Calculations on V₈Re in I4/mmm with HSE06 yield a volume of 13 Å³ per atom.
Calculations on ZrS in P4/nmm with LDA yield a volume of 17 Å³ per atom. As measured, it has a volume of 19.88 Å³/atom (diffraction).
With r²SCAN+D3(BJ), we obtain for C₉H₅N in P1̄ a volume of 11 Å³ per atom. In experiments on C9H5N (P-1), the volume is 11.28 Å³/atom (120 K, diffraction).
With r2SCAN, we obtain for ordered Cd₀.₅Zn₀.₅O in I4₁/amd (at p = 2.5 GPa) a volume of 11 Å³ per atom.
With SevenNet-0 (machine-learned potential), we obtain for Na4CdAs2 in R-3m (-1.2% biaxial strain in the (0001) plane) a volume of 29 Å³ per atom.
Calculations on Co3Si in P63/mmc with r²SCAN+rVV10 yield a volume of 10 Å³ per atom.
Calculations on stannite-type Cu₂HgSnTe₄ (uniaxial [001] strain of -2.4%) with PET-OMat-S (machine-learned potential) yield a volume of 31 Å³ per atom.
Calculations on Ga₄NP₃ in P3m1 with r2SCAN yield a volume of 18 Å³ per atom.
With PBEsol, we obtain for CuTlSeS in P-4 a volume of 23 Å³ per atom.
With PET-OMat-S (machine-learned potential), we obtain for Ti₂Bi in I4/mmm a volume of 21 Å³ per atom.
With HSE06, we obtain for Ti2SiMoC4 in P3m1 a volume of 12 Å³ per atom.
With PET-OMat-S (machine-learned potential), we obtain for Mo₂CrRuN₄ in P3m1 (P3m1 chemical order, 9% hetero-pairs) a volume of 10 Å³ per atom.
With PBEsol, we obtain for La₂Pt₂SiGe₃ in Amm2 (uniaxial [001] strain of +3%) a volume of 20 Å³ per atom.
With SevenNet-l3i5 (machine-learned potential), we obtain for Gd₂CN₂O₂ in P3̄m1 (under biaxial strain of -0.8% in the (0001) plane) a volume of 15 Å³ per atom.
Calculations on Ta3MnIr4 in Cmmm with PBEsol yield a volume of 15 Å³ per atom.
Calculations on Hf₃Pd₂Al₃ in P6̄2m (uniaxial [11̄00] strain of -3%) with PBEsol yield a volume of 18 Å³ per atom.
Calculations on MgZnHg2Te4 in I-42m (+1% biaxial strain in the (001) plane) with PBEsol yield a volume of 33 Å³ per atom.
Calculations on SnBr₄ in C2/c (at p = 8 GPa) with HSE06+D3 yield a volume of 26 Å³ per atom. In experiments on SnBr4 (P21/c) at ambient pressure, the volume is 38.96 Å³/atom (diffraction).
With r2SCAN, we obtain for HMnOF in Cmc21 a volume of 11 Å³ per atom.
Calculations on Ag₅Au₂ in C2/m with PET-OMAD-S (machine-learned potential) yield a volume of 17 Å³ per atom.
With rev-vdW-DF2, we obtain for TiZrPtS₆ in P3m1 (at p = 3 GPa) a volume of 19 Å³ per atom.
With PBEsol, we obtain for BaAlGeF in P4/nmm a volume of 22 Å³ per atom.
With r²SCAN+D3(BJ), we obtain for NaAs₃O₄I₂ in Amm2 a volume of 17 Å³ per atom.
Calculations on Ge₂Sn₃S₂Se₈ in P3m1 with rev-vdW-DF2 yield a volume of 24 Å³ per atom.
With LDA, we obtain for MnP-type ZrTe in Pnma (at p = 1 GPa) a volume of 23 Å³ per atom. In the lab, ZrTe (Pnma) at ambient pressure shows a volume of 24.20 Å³/atom (293 K, diffraction).
Calculations on scheelite SrWO₄ in I4₁/a (uniaxial [110] strain of -3%) with optB88-vdW yield a volume of 15 Å³ per atom.
With PBEsol, we obtain for Mg₂Cu₃Si in R3̄m a volume of 14 Å³ per atom.
With PBEsol, we obtain for Fe₄AlSi₃ in P4/mmm (under biaxial strain of -1.6% in the (100) plane) a volume of 10 Å³ per atom.
With rVV10, we obtain for C₁₀H₁₂P₂O₈S₂ in P1̄ a volume of 11 Å³ per atom.
Calculations on Y₆Ru₄ZnCd in P4/mmm (uniaxial [001] strain of -0.75%) with r2SCAN yield a volume of 21 Å³ per atom.
Calculations on In₅BAs₆ in Pm (under biaxial strain of +1% in the (001) plane) with PET-OMAD-S (machine-learned potential) yield a volume of 26 Å³ per atom.
Calculations on RhSb₂ in P2₁/c with r2SCAN yield a volume of 22 Å³ per atom. Measurements on RhSb2 (P21/c) find a volume of 21.58 Å³/atom (diffraction).